Computed values

DFT (PBEsol) predicts that CoPdSi$_2$ (space group P2$_1$) has an atomic volume of 12.3 Å^3/atom. HSE06@PBE gives HfSe2 (space group I-42d) a calculated minimum direct band gap of 3.220 eV. Experiment gives HfSe2 (1T, P-3m1) a smallest direct gap of 2.02 eV (reflectivity). PBE+D3(BJ) gives NbWS4 (space group P-6m2) (+1.5% biaxial strain in the (0001) plane) a lattice parameter a of 3.276 Å, a cell length c of 11.97 Å, a density ρ of 6.046 g/cm^3, a mean nearest-neighbor separation of 2.447 Å, a smallest first-neighbour distance of tungsten of 2.433 Å and a distance from W to its farthest first-shell neighbor of 2.433 Å. r2SCAN+rVV10 gives ScB7P8 (space group Pmm2) a density of states N(E) averaged over approximately E$_F$ ± 0.4 eV of 0.117 states/eV per atom. DFT-LDA predicts that zinc-blende AlP (space group F-43m) (+1.2% biaxial strain in the (110) plane) has a calculated energy gap of 1.34 eV. In experiments on unstrained AlP (F-43m), the band gap is 2.45 eV (300 K). LDA (VWN) predicts that ZrTaNb$_2$N$_4$ (space group P3m1) ((0001) biaxial strain, ε = +2.4%) has a calculated energy gap of 0.00 eV. MACE-MPA-0 (machine-learned potential) predicts that LiAlPtSn (space group F$\bar{4}$3m) (keeping the LiMgPtSn lattice) has a G$_{Hill}$ of 2.35 GPa, an isotropic Young's modulus in the Voigt–Reuss–Hill (VRH) scheme of 6.98 GPa, a C$_{11}$ of 83.57 GPa, a C$_{12}$ of 71.98 GPa, a C$_{44}$ of 1.15 GPa and a Voigt-Reuss-Hill Poisson ratio ν$_{VRH}$ of 0.485. PBE+D3 predicts that MgZnO2 (space group P3m1) (+2% biaxial strain in the (0001) plane) has a ΔE vs. the undeformed cell of 5.119 meV atom⁻¹ and a mean in-plane stress σ$_∥$ (positive = tensile) of 3.513 GPa. DFT (PBE) gives NdCo2Ge (space group Pnma) an atomic volume of 16.8 Å^3/atom. DFT (PBE) gives SrNi2P4 (space group Fddd) a net magnetic moment μ of 0.00 Bohr magnetons per atom. PBE0@PBE predicts that Zn$_8$S$_2$Se$_3$Te$_3$ (space group Pm) ((001) biaxial strain, ε = -4.5%) has a calculated energy gap of 1.74 eV. DFT (PBEsol) gives stannite Cu2ZnGeSe4 (space group I-42m) (+3% biaxial strain in the (001) plane) a lattice parameter a of 5.729 Å, a cell length c of 10.67 Å, a density ρ of 5.508 g/cm^3, a mean nearest-neighbor separation of 2.406 Å, a smallest first-neighbour distance of germanium of 2.439 Å and a distance from Ge to its farthest first-shell neighbor of 2.439 Å. Experiment gives unstrained Cu2ZnGeSe4 (stannite, I-42m) a density of 5.48 g/cm³ (pycnometry). Experiment gives unstrained Cu2ZnGeSe4 (I-42m) a = 5.61, c = 11.046 Å (diffraction). DFT (PBEsol) gives CdZn$_3$O$_4$ (space group R3m) ((0001) biaxial strain, ε = -0.75%) a lattice parameter a of 3.261 Å, a cell length c of 33.15 Å, a density ρ of 6.080 g/cm^3, a mean nearest-neighbor separation of 1.982 Å, a smallest first-neighbour distance of oxygen of 1.935 Å and a distance from O to its farthest first-shell neighbor of 2.191 Å. DFT (PBEsol) predicts that Cd$_2$InGa$_3$O$_8$ (space group R$\bar{3}$m) (+2.4% biaxial strain parallel to (0001), zero out-of-plane strain) has a ΔE vs. the undeformed cell of 13.77 meV atom⁻¹ and a mean in-plane stress σ$_∥$ (positive = tensile) of 7.633 GPa. DFT (PBE) gives AgAu$_2$Ga (space group F$\bar{4}$3m) (remark: doubtful: it includes the strain energy of another functional's geometry) an E$_f$ of -0.03 eV atom⁻¹. DFT (PBEsol) predicts that GeSb$_2$O$_6$ (space group R3) (keeping the SnSb$_2$O$_6$ lattice) has a C$_{33}$ of 175.0 GPa, a C$_{44}$ of 27.56 GPa, a Voigt-Reuss-Hill Poisson ratio ν$_{VRH}$ of 0.205, a longitudinal sound speed in the polycrystalline material of 3.946 km/s, a shear sound speed (polycrystalline) of 2.405 km/s and a Debye temperature derived from elastic moduli of 320.4 K.